{"compound": "Pb2ZnSSe2", "space_group": "I-4m2", "method": "DFT-PBEsol", "hole effective mass (harmonic mean over directions) [m0]": 0.573}
{"compound": "titanium germanide TiGe", "space_group": "P6_3/mmc", "method": "DFT (LDA)", "density of electronic states g(E) within roughly 0.2 eV on either side of the Fermi level [states/eV per atom]": 0.297, "Fermi-surface average of vF [10⁵ m/s]": 3.019}
{"compound": "indium gallium selenide InGaSe3", "space_group": "I4/mcm", "method": "DFT-PBEsol", "formation enthalpy [eV/atom]": -0.09}
{"compound": "B1 calcium monosulfide", "system": "P = 3 GPa", "measured": "CaS (Fm-3m) at ambient pressure: smallest direct gap 5.34 eV", "method": "DFT-PBEsol", "theoretical lowest direct band-gap energy E_dir [eV]": 2.985}
{"compound": "Mn-Fe-Pt-Co compound MnFePtCo5", "space_group": "Pmmm", "method": "DFT-PBEsol", "magnetic moment [Bohr magnetons per atom]": 1.76}
{"compound": "MgCd2SeTe2", "space_group": "Cm", "system": "+1.5% [010] uniaxial strain", "method": "MACE-MPA-0+D3(BJ) (machine-learned potential)", "cell volume per atom [Å³ per atom]": 32.2}
{"compound": "GeGaSbSe4", "space_group": "I-4m2", "method": "PET-OMat-S (machine-learned potential)", "cell volume per atom [Å³ per atom]": 25.3}
{"compound": "HfRuN2", "space_group": "P4/mmm", "method": "rSCAN", "density of electronic states g(E) within roughly 0.2 eV on either side of the Fermi level [states/eV per atom]": 0.489, "Fermi-surface average of vF [10⁵ m/s]": 3.764, "spin polarisation near the Fermi level [%]": -49.57, "maximum spin magnetic moment on a single atom [Bohr magnetons]": 0.429}
{"compound": "NaY2CuS4", "space_group": "Cmcm", "system": "+1.5% uniaxial strain along [001]", "method": "DFT-PBE", "theoretical lowest direct band-gap energy E_dir [eV]": 0.993}
{"compound": "rock-salt zirconium(IV) carbide", "system": "P = 10 GPa", "measured": "ZrC (Fm-3m) at ambient pressure: volume 12.98 Å³/atom (298 K, diffraction)", "method": "PET-MAD-S 1.6 (machine-learned potential)", "cell volume per atom [Å³ per atom]": 12.6}
{"compound": "tantalum niobium vanadium nitride Ta3NbV2N6", "space_group": "P321", "system": "under biaxial strain of +1.6% in the (0001) plane, other dimensions fixed", "method": "DFT-PBEsol", "⟨dNN⟩ [Å]": 2.068, "minimum first-shell distance around V [Å]": 2.118, "longest V bond length in the first coordination shell [Å]": 2.130}
{"compound": "copper tin zinc oxide CuSn2ZnO4", "space_group": "P4mm", "method": "r2SCAN+D3(BJ)", "density of electronic states g(E) within roughly 0.2 eV on either side of the Fermi level [states/eV per atom]": 0.209}
{"compound": "ZrSi3O8", "space_group": "C2/m", "method": "HSE06@PBE", "theoretical lowest direct band-gap energy E_dir [eV]": 5.199}
{"compound": "Co-Cd-In compound CoCd8In3", "space_group": "P6_3mc", "method": "DFT-PBE", "lattice parameter a [Å]": 9.390, "lattice constant c [Å]": 7.352}
{"compound": "calcium bismuth niobium oxide Ca2BiNbO6", "space_group": "Pmm2", "method": "PBE0@PBE", "theoretical lowest direct band-gap energy E_dir [eV]": 3.847}
{"compound": "InGa4P2Sb3", "space_group": "R3m", "method": "PET-OMat-S (machine-learned potential)", "wavenumber of the lowest-lying optical phonon at the Brillouin zone centre (negative if imaginary) [cm^-1]": 32.27}
{"compound": "cadmium mercury sulfide Cd3HgS4", "space_group": "P3m1", "system": "-1% [11-20] uniaxial strain", "method": "DFT-PBEsol", "hole effective mass (harmonic mean over directions) [m0]": 0.211, "E(ε) − E(0) [meV atom⁻¹]": 0.443, "tension-positive uniaxial stress [GPa]": -0.486}
{"compound": "ruthenium cobalt nickel silicide RuCo2NiSi8", "space_group": "Cmmm", "system": "P = 7.5 GPa", "method": "DFT-PBEsol", "lattice parameter a [Å]": 7.505, "unit cell dimension b [Å]": 10.85, "lattice constant c [Å]": 3.739, "ρ_calc [g cm⁻³]": 5.482, "⟨dNN⟩ [Å]": 2.284, "minimum first-shell distance around Si [Å]": 2.252}
{"compound": "WPI", "system": "two-dimensional structure, biaxially strained in plane by -3%", "method": "DFT-PBE", "wavenumber of the lowest-lying optical phonon at the Brillouin zone centre (negative if imaginary) [cm^-1]": 93.25}
{"compound": "Ga2AlN2Sb", "space_group": "I-4m2", "method": "PET-MAD-S 1.6 (machine-learned potential)", "remark": "without LO-TO splitting", "highest phonon wavenumber at q = 0 (without LO–TO splitting) [cm^-1]": 695}
{"compound": "Li2TaSbO6", "space_group": "R3", "method": "HSE06@PBE", "theoretical bandgap energy [eV]": 5.13}
{"compound": "gold copper antimonide Au3Cu5Sb8", "space_group": "P-3m1", "method": "DFT-PBEsol", "formation enthalpy [eV/atom]": -0.03}
{"compound": "hafnium molybdenum nitride Hf2MoN3", "space_group": "Immm", "method": "DFT-PBE", "ρ_calc [g cm⁻³]": 12.14, "⟨dNN⟩ [Å]": 2.220, "lattice parameter a [Å]": 3.155, "unit cell dimension b [Å]": 4.487, "lattice constant c [Å]": 9.562, "⟨d⟩ from the Hf site to its 6 NNs [Å]": 2.230}
{"compound": "hafnium zirconium titanium oxide Hf3Zr3Ti2O16", "space_group": "C2", "method": "DFT-PBE", "remark": "doubtful", "electron effective mass [m0]": 4.75}